DFT (LDA) predicts that Cl in Cmce, no. 64 (at 6 GPa) has a lowest optical phonon at the zone centre (negative if imaginary) of 54.95 cm⁻¹.

vdW-DF-C09 gives Ir₄Mn in C2/m, no. 12 (at 2 GPa) a net magnetic moment of 0.00 μB/atom.

DFT-HSE06 gives rock-salt InN in Fm3̄m, no. 225 (remark: without LO-TO splitting) a highest zone-center phonon frequency of 280 cm-1. Measurements on InN (F-43m) find a highest zone-centre phonon of 457 cm⁻¹ (film, Raman scattering).

DFT (LDA) predicts that Cs₃TaSe₄ in I4̄2m, no. 121 has a volume of 46.4 Å³/atom.

DFT-PBEsol predicts that CdHfF6 in P4/mmm (remark: doubtful: the smearing may have much effect on the result) has a reflectance at 589 nm of 3.030 %, a refractive index at 589 nm of 1.421 and an extinction coefficient at 589 nm of 0.002.

DFT-PBEsol predicts that Ni₂Pd₄Cu₃Sn₃ in P3m1, no. 156 has a volume of 14.5 Å³/atom.

WC gives Sr₂CoWO₆ in Fm3̄m, no. 225 (+1.6% biaxial strain in the (001) plane) a density of states within about 0.2 eV of the Fermi level of 0.423 states/eV per atom, a spin polarisation near the Fermi level of -95.23 % and a largest spin moment on one atom of 2.563 μB. Experimentally, unstrained Sr2CoWO6 (P21/c) has an ordered moment of 2.35 μB (powder, for Co, 4 K, neutron diffraction).

DFT-r2SCAN predicts that Zr₅Si₂C₃ in R3̄m, no. 166 (on the lattice of Zr5Ga2C3) has a mean distance to the nearest neighbour of 2.442 Å and a mean distance from the Si site to its 12 nearest neighbours of 3.140 Å.

PET-OMat-S (machine-learned potential) predicts that Ga₃N₂Sb in R3, no. 146 has a volume of 18.2 Å³/atom.

r2SCAN+D3(BJ) gives C₃H₂₀N₄Te₁₀ in Fmm2, no. 42 a mean electron effective mass of 0.94 m_e.

HSE06+D3(BJ) predicts that ScHSSe in Cmc21 (+2% biaxial strain in the (010) plane) has a mean electron effective mass of 0.91 m_e.

HSE06+BSE predicts that He in Fm3̄m, no. 225 has a binding energy of the lowest direct exciton of 5.602 eV, an energy of the lowest bright exciton of 15.34 eV and a refractive index at 589 nm with excitons of 1.146.

optB88-vdW predicts that ordered Ge₀.₇₅Sn₀.₂₅ in Fm3̄m, no. 225 (remark: doubtful) has a mean Fermi velocity of 10.76 10⁵ m/s.

DFT-r2SCAN predicts that ScWMo₄ in C2/m, no. 12 has a lattice constant a of 10.19 Å, a lattice constant b of 3.176 Å, a lattice constant c of 6.384 Å, a density of 10.38 g/cm³, a mean distance to the nearest neighbour of 2.715 Å and a β of the conventional cell of 108.4 °.

PET-OMat-S (machine-learned potential) gives ordered Ta₀.₂Nb₀.₈Ru in P2/m, no. 10 (+2.4% uniaxial strain along [001]) an energy relative to the unstrained cell of 5.780 meV/atom and a uniaxial stress, positive in tension of 4.787 GPa.

DFT-PBEsol predicts that Pd₅Ni₇ in Cmmm, no. 65 has a volume of 12.3 Å³/atom.

DFT-PBEsol predicts that TiNb₅B₃ in R3, no. 146 has a density of states within about 0.2 eV of the Fermi level of 0.656 states/eV per atom.

DFT-r2SCAN gives ScRhCoSi₂ in C2, no. 5 a formation energy of -0.90 eV/atom.

DFT-PBEsol predicts that Nb₂MoO₈ in Cmm2, no. 35 (+2% biaxial strain in the (001) plane) has a volume of 14.3 Å³/atom.

DFT-HSE06 gives TaVP2O10 in P4mm (at 4 GPa) a volume of 11.2 Å³/atom.

DFT-r2SCAN gives Ti₂Nb₂CN in P3m1, no. 156 a calculated band gap of 0.00 eV.

DFT-PBEsol gives In3Al2P5 in R-3m a volume of 18.6 Å³/atom.

MACE-MPA-0 (machine-learned potential) predicts that MgCu4P2 in P42/mnm has a shear modulus (Hill average) of 33.23 GPa, a Young's modulus (Hill average) of 90.08 GPa, an elastic constant C11 of 150.8 GPa, an elastic constant C12 of 81.08 GPa, an elastic constant C13 of 83.36 GPa and an elastic constant C33 of 138.7 GPa.

DFT-PBEsol predicts that ZrTi₂Pt₃Si₃ in P3m1, no. 156 (+2% biaxial strain in the (0001) plane) has a mean electron effective mass of 0.49 m_e.

DFT-r2SCAN predicts that Fe₅Ge in P3̄m1, no. 164 (-0.5% biaxial strain in the (11-20) plane) has a net magnetic moment of 2.03 μB/atom.

DFT-HSE06 gives V₂PdNi₃ in P4/mmm, no. 123 a lowest optical phonon at the zone centre (negative if imaginary) of 86.68 cm⁻¹.

DFT-r2SCAN predicts that Lu₆Zn₄CdSi in Cmmm, no. 65 (on the lattice of Sc6Zn4CdSi) has a bulk modulus of 116 GPa.

DFT-PBEsol predicts that zircon-type ScVO4 in I41/amd (-1.2% uniaxial strain along [001]) has an onset of strong absorption (10 per μm) of 3.551 eV, a reflectance at 589 nm of 19.35 %, a refractive index at 589 nm of 2.571, an extinction coefficient at 589 nm of 0.000, a refractive index at 193 nm of 2.652 and an extinction coefficient at 193 nm of 1.745.

DFT-PBEsol gives K₂BaIrO₄ in I4̄m2, no. 119 (remark: doubtful) a hole mass (harmonic mean over directions) of 3.399 m_e.

PBEsol+D3 gives chalcopyrite CuAlTe₂ a hole mass (harmonic mean over directions) of 0.252 m_e.

DFT-PBEsol predicts that Hf₄NiP in P4/mcc, no. 124 has a volume of 17.4 Å³/atom.

PET-OMat-S (machine-learned potential) gives Ba2RuFeO6 in P4/mmm (P4/mmm order with 67% unlike pairs) a volume of 13.3 Å³/atom.